Simulation summary

formula & symmetry & system & experimental value & theory & calculated band gap [eV] \\
\hline
3R-gallium monoselenide & - & free-standing 2D crystal, 1-layer & GaSe (R3m): band gap = 3.0 eV (film, doped, 2 layers, 77 K, Scanning tunnelling spectroscopy) & WC & 1.93 \\
Si3GeSn2 & Imm2 & (100) surface, 4.1 Å film, hydrogen-capped & - & GLLB-SC & 2.28 \\